1. manganese thiogallate (space group I4̄): r2SCAN lowest optical phonon frequency at Γ (imaginary shown as negative) 105.8 cm-1
2. SnMoTe4 (space group Cm): rVV10 lowest optical phonon frequency at Γ (imaginary shown as negative) 45.89 cm-1
3. AlPt₄Ti (space group Cmmm), +1% biaxial strain in the (001) plane: r2SCAN lowest optical phonon frequency at Γ (imaginary shown as negative) 56.04 cm-1
4. GaCuNiRu (space group F4̄3m): PBEsol lowest optical phonon frequency at Γ (imaginary shown as negative) 181.7 cm-1, λe-ph 0.391, electron mean free path at 300 K 5.096 nm
5. AlInSc₂N₄ (space group Cmmm): PBEsol lowest optical phonon frequency at Γ (imaginary shown as negative) 136.7 cm-1
6. RbCO₃ (space group R3̄c): PBEsol lowest optical phonon frequency at Γ (imaginary shown as negative) 36.75 cm-1
7. AlGa₂InAs₄ (space group P3m1): LDA lowest optical phonon frequency at Γ (imaginary shown as negative) 40.96 cm-1
8. AuSn2Sb (space group R-3m): PBEsol lowest optical phonon frequency at Γ (imaginary shown as negative) 72.48 cm-1, basal-plane ρe-ph at 300 K 14.27 micro-ohm cm, c-axis resistivity due to electron-phonon scattering at 300 K 12.93 micro-ohm cm, λe-ph 0.714, electron mean free path at 300 K 7.940 nm
9. Zn₂Ni₃CoSc₆ (space group I4mm), +0.8% biaxial strain in the (001) plane: PBEsol lowest optical phonon frequency at Γ (imaginary shown as negative) 76.17 cm-1
10. lithium oxide (space group Fm3̄m), +2.4% biaxial strain in the (110) plane: r2SCAN lowest optical phonon frequency at Γ (imaginary shown as negative) 397.4 cm-1, mean high-frequency relative permittivity 2.744, zero-frequency electronic refractive index (directional average) 1.657 [measured: unstrained Li2O (Fm-3m): electronic permittivity = 2.68 (infrared reflectivity), refractive index = 1.644 (at 589 nm, handbook value)]
11. AuPd₃ (space group I4/mmm), -1.5% biaxial strain in the (100) plane: HSE06 lowest optical phonon frequency at Γ (imaginary shown as negative) 114.1 cm-1
12. AlZnCuBa (space group R3m): r2SCAN lowest optical phonon frequency at Γ (imaginary shown as negative) 61.20 cm-1